{"compound": "rhombohedral Sb2Se2Te", "space_group": "R3m, No. 160", "system": "2D form, layer count 3", "method": "PET-OMat-S+D3(BJ) (machine-learned potential)", "cleavage energy [J/m²]": 0.42}
{"compound": "trigonal W2S3Te", "space_group": "P3m1, No. 156", "method": "HSE06", "calculated widest DOS gap near the Fermi level EF [eV]": 0.995, "calculated energy gap between occupied and unoccupied states [eV]": 0.995}
{"compound": "tungsten(IV) sulfide", "system": "neutral vacancy on the tungsten sublattice (V_W) in a sheet, 36-site supercell", "method": "PBEsol", "E_vac − E_CBM [eV]": 5.40}
{"compound": "ilmenite NiTiO3", "space_group": "R-3", "system": "(0001) surface, 9.0 Å film", "method": "MACE-MPA-0 (machine-learned potential)", "surface energy [J/m²]": 1.27}
{"compound": "rhombohedral InGaO3", "space_group": "R32, No. 155", "system": "tin-on-indium substitution (Sn_In), 1 in every 8 substituted", "method": "PBE", "unit-cell edge length a [Å]": 5.359, "length of lattice vector c [Å]": 14.18, "mean dopant–neighbour distance over the 6 closest atoms [Å]": 2.133, "atomic volume change ΔΩ/Ω0 [%]": 0.936}
{"compound": "monoclinic LaYNb2O8", "space_group": "C2, No. 5", "system": "neutral vacancy on the niobium sublattice (V_Nb) (site 2 of 2), 24-atom supercell, referenced to the pure elements", "method": "PBEsol", "formation energy [eV]": 12.81}
{"compound": "Heusler Co2MnGa", "method": "PBE", "volume [Å³ per atom]": 11.6}
{"compound": "cubic TiPtSi", "space_group": "F-43m, No. 216", "system": "(110) face, d_slab = 10.4 Å", "method": "optB88-vdW", "calculated direct band gap [eV]": 0.163}
{"compound": "gallium monophosphide", "system": "(110) face, d_slab = 11.7 Å", "experiment": "ionisation energy 6.01 eV ((110) face)", "method": "PBEsol", "IP [eV]": 5.34}
{"compound": "aluminium arsenide", "system": "neutral vacancy on the aluminum sublattice (V_Al), 32-site supercell", "method": "PBE", "mean radial displacement of the defect's first coordination shell (positive outward) [Å]": -0.100, "largest displacement magnitude among host-lattice atoms [Å]": 0.100}
{"compound": "orthorhombic Al2SiO5", "space_group": "Cmcm, No. 63", "system": "(001) face, d_slab = 13.6 Å", "method": "HSE06@PBE", "E_vac − E_CBM [eV]": 2.34}
{"compound": "tetragonal Cu2Mn2AsSb", "space_group": "P4mm, No. 99", "system": "neutral vacancy on the manganese sublattice (V_Mn) (next to 1 As, 4 Cu and 4 Sb), 24-site supercell", "method": "PBEsol", "remark": "not the ground state", "mean radial displacement of the defect's first coordination shell (positive outward) [Å]": -0.025, "largest displacement magnitude among host-lattice atoms [Å]": 0.072}
{"compound": "tetragonal Ti3CrN4", "space_group": "P4/mmm, No. 123", "system": "boron-on-nitrogen substitution (B_N) (next to 6 Ti), 1 in every 16 substituted", "method": "PBEsol", "substitutional energy [eV]": 2.90}
{"compound": "B20 cobalt monogermanide", "space_group": "P2_13, No. 198", "system": "neutral germanium on the cobalt site (Ge_Co), 32-site supercell", "method": "LDA", "remark": "doubtful", "net spin magnetization integrated over the cell [Bohr magnetons]": 0.009, "largest local magnetic moment (spin contribution) [Bohr magnetons]": 0.001}
{"compound": "Ti4CN3", "space_group": "R-3m", "system": "(11-20) surface, 6.0 Å film", "method": "LDA", "work function Φ [eV]": 3.87}
{"compound": "HfZr2TiN4", "space_group": "R3m", "system": "Ta substituting for Zr (site 1 of 2), 25% Ta", "method": "LAK", "average DOS within approximately ±0.4 eV of the Fermi level [states/eV per atom]": 0.360}
{"compound": "monoclinic silicon(IV) oxide", "space_group": "Cc, No. 9", "method": "PBE", "minimum atomic pair distance r_min [Å]": 1.619}
{"compound": "cubic AgPdAl2", "space_group": "Fm-3m, No. 225", "method": "PET-OMat-S (machine-learned potential)", "volume [Å³ per atom]": 15.4}
{"compound": "MgHg2STe2", "space_group": "P3m1", "system": "Sb substituting for Mg, 1 in 4", "method": "WC", "calculated energy gap between occupied and unoccupied states [eV]": 0.000}
{"compound": "PtNiSi", "space_group": "I-4m2", "experiment": "PtNiSi (P-62m): band gap 0 eV (metallic, no gap)", "method": "PBEsol", "calculated bandgap [eV]": 0.00}
{"compound": "WMoTe4", "system": "2D form", "method": "PBE", "E_vac − E_CBM [eV]": 3.61}
{"compound": "MgHf2O5", "space_group": "Cmcm", "method": "PBEsol", "lowest Γ-point phonon frequency excluding acoustic modes (imaginary reported as negative) [cm^-1]": 66.37}
{"compound": "SrH2", "system": "(001) film, about 14 Å thick, with F for the outermost H", "method": "PBE+D3(BJ)", "IP [eV]": 4.13}
{"compound": "In2AsP", "space_group": "P3m1", "system": "Cd substituting for In (next to 1 As and 3 P), 1 in 18", "method": "PET-OMat-S (machine-learned potential)", "substitutional energy [eV]": 0.49}
{"compound": "cubic CuAl3", "space_group": "Pm-3m, No. 221", "method": "PET-OMat-S (machine-learned potential)", "volume [Å³ per atom]": 15.0}
{"compound": "rhombohedral potassium metaniobate", "space_group": "R3m, No. 160", "system": "strontium-on-potassium substitution (Sr_K), 25% Sr doping", "method": "PBE", "remark": "doubtful", "net spin magnetization integrated over the cell [Bohr magnetons]": 0.250, "largest local magnetic moment (spin contribution) [Bohr magnetons]": 0.052}
{"compound": "InGaPAs", "space_group": "R3m", "system": "neutral H interstitial, under -0.75% of biaxial strain in the (0001) plane (on the ordered crystal's own axes), 28-atom cell, from the pure elements", "method": "PBE+D3(BJ)", "remark": "doubtful: it includes the strain energy of another functional's geometry", "formation energy [eV]": 1.49}
{"compound": "InGa5P3Sb2As", "space_group": "Pm", "method": "MS2", "hole effective mass mh* harmonically averaged over directions [mₑ]": 0.139}
{"compound": "orthorhombic Zr4Sc2GaTe2", "space_group": "Amm2, No. 38", "method": "r²SCAN", "ρ [g/cm³]": 6.613, "mean NN distance [Å]": 2.850, "unit-cell edge length a [Å]": 3.899, "b-axis lattice constant [Å]": 13.16, "length of lattice vector c [Å]": 7.634, "average distance from Sc to its 11 nearest neighbors [Å]": 3.120}
{"compound": "tetragonal CuGa5Se8", "space_group": "P-42m, No. 111", "system": "neutral vacancy on the gallium sublattice (V_Ga) (site 2 of 2), 28-atom supercell, referenced to the pure elements", "method": "PBEsol", "formation energy [eV]": 2.73}
{"compound": "tetragonal HfZrC2", "space_group": "P4/nmm, No. 129", "method": "PBEsol", "average DOS within approximately ±0.4 eV of the Fermi level [states/eV per atom]": 0.150}
{"compound": "monoclinic In3GaAl2As6", "space_group": "Pm, No. 6", "method": "r²SCAN+D3(BJ)", "remark": "doubtful: it includes the strain energy of another functional's geometry", "E_mix (ref. In2AlAs3 and Ga2AlAs3, both Pm) [meV atom⁻¹]": 14.21}